| Crystal | Symmetry | expt. | Theory | Mean atomic volume [Å^3/atom] |
|---|---|---|---|---|
| Bi2S3 | R-3c | Bi2S3 (Pnma): volume 25.11 Å³/atom (diffraction) | r2SCAN+rVV10 | 27 |